Calculated properties

rhombohedral KNbO3 (R3m), +1% uniaxial strain along [0001]
functional: LDA
volume: 12.4 Å³ per atom
experimental value: unstrained KNbO3 (P4mm): volume 12.98 Å³/atom (diffraction)

Co2Ni2As3P (No. 25), at 5 GPa
functional: PBEsol
volume: 12.8 Å³ per atom

GeSi2C2Sn (No. 8), -1% uniaxial strain along [001]
functional: PET-OMAD-S (machine-learned potential)
volume: 15.0 Å³ per atom

SnZn3Hf4O12 (No. 204), +1.6% uniaxial strain along [110]
functional: PBEsol
volume: 11.8 Å³ per atom

TiSiO4 (Pmn21)
functional: r2SCAN
volume: 9.1 Å³ per atom

YInGa4N6 (Cm), +1.2% biaxial strain in the (010) plane
functional: PBE
volume: 13.5 Å³ per atom

NbMoO5 (I4mm), at 5 GPa
functional: PBEsol
volume: 17.5 Å³ per atom

Sn3S2Se4 (P3m1), +0.75% uniaxial strain along [1-100]
functional: PBE+D3(BJ)
volume: 24.6 Å³ per atom

InAlPSb (P3m1), -1% biaxial strain in the (11-20) plane
functional: PBE
volume: 27.6 Å³ per atom

GaSbSeTe2 (Imm2)
functional: PET-MAD-S 1.6 (machine-learned potential)
volume: 27.2 Å³ per atom

Zn2SeTe (Cm)
functional: Stillinger-Weber (force field)
volume: 25.6 Å³ per atom

ilmenite magnesium metastannate, -1% biaxial strain in the (0001) plane
functional: SevenNet-0+D3(BJ) (machine-learned potential)
volume: 11.3 Å³ per atom

SnWO5 (No. 31)
functional: PBE
volume: 14.8 Å³ per atom

RhNi5Cu2Al8 (No. 65)
functional: PBE
volume: 12.6 Å³ per atom

CdPb2ZnO4 (No. 99), at 3 GPa
functional: rev-vdW-DF2
volume: 15.7 Å³ per atom

cobalt triphosphide skutterudite, +0.75% biaxial strain in the (111) plane
functional: PET-MAD-S 1.6 (machine-learned potential)
volume: 14.5 Å³ per atom
experimental value: unstrained CoP3 (Im-3): volume 14.33 Å³/atom (diffraction)

ordered Zr0.5Ti0.5N (No. 166)
functional: PBEsol
volume: 10.6 Å³ per atom

β-carborundum, +0.5% biaxial strain in the (001) plane
functional: EDIP (force field)
volume: 10.4 Å³ per atom
experimental value: unstrained SiC (F-43m): volume 10.35 Å³/atom (diffraction)

HfNbN2 (No. 187)
functional: SevenNet-0 (machine-learned potential)
volume: 11.3 Å³ per atom

AlB5N6 (No. 189), at 0.5 GPa
functional: PBE+D3(BJ)
volume: 9.4 Å³ per atom

HfMoO5 (No. 12)
functional: r2SCAN
volume: 14.3 Å³ per atom

WSSe (P-3m1)
functional: PET-OMAD-S+D3(BJ) (machine-learned potential)
volume: 17.7 Å³ per atom

AlB2-type scandium diboride (No. 191), -1% uniaxial strain along [1-100]
functional: MACE-MPA-0 (machine-learned potential)
volume: 10.0 Å³ per atom
experimental value: unstrained ScB2 (P6/mmm): volume 10.08 Å³/atom (diffraction)

InGaSeTe (No. 69), +1.2% uniaxial strain along [100]
functional: SevenNet-0 (machine-learned potential)
volume: 29.7 Å³ per atom

CuAlTe2 (R-3m)
functional: PET-MAD-S 1.6 (machine-learned potential)
volume: 22.7 Å³ per atom

ordered CoGe0.25Si0.75 (No. 146)
functional: GFN1-xTB (tight binding)
volume: 11.6 Å³ per atom

BN (boron nitride) (No. 187), -1.5% biaxial strain in the (0001) plane
functional: rev-vdW-DF2
volume: 8.6 Å³ per atom
experimental value: unstrained BN (F-43m): volume 5.91 Å³/atom (diffraction)

NiO (nickel monoxide) (No. 166)
functional: PET-OMat-S (machine-learned potential)
volume: 9.4 Å³ per atom
experimental value: NiO (Fm-3m): volume 9.11 Å³/atom (diffraction)

ZnCdGeSiO6 (No. 146)
functional: PET-OMat-S (machine-learned potential)
volume: 10.7 Å³ per atom

ordered Si0.5Ge0.5O2 (No. 1)
functional: PBEsol
volume: 15.8 Å³ per atom

NbGe2 (niobium digermanide) (No. 139)
functional: MS2
volume: 15.9 Å³ per atom

Ni2GaAl2 (No. 156)
functional: PET-MAD-S 1.6 (machine-learned potential)
volume: 13.5 Å³ per atom